Q: What does HSE06 give for TiZrBe$_4$ (space group Immm) (-1% (001) biaxial strain)?
A: The computed bandgap energy is 0.0 eV.

Task: estimate the BEEF-vdW result for orthorhombic Cu$_3$AsS$_4$ (+1% biaxial strain in (100), no Poisson relaxation).
Answer: computed bandgap energy 0.0 eV
As measured, unstrained Cu3AsS4 (Pmn21) has a band gap of 1.24 eV.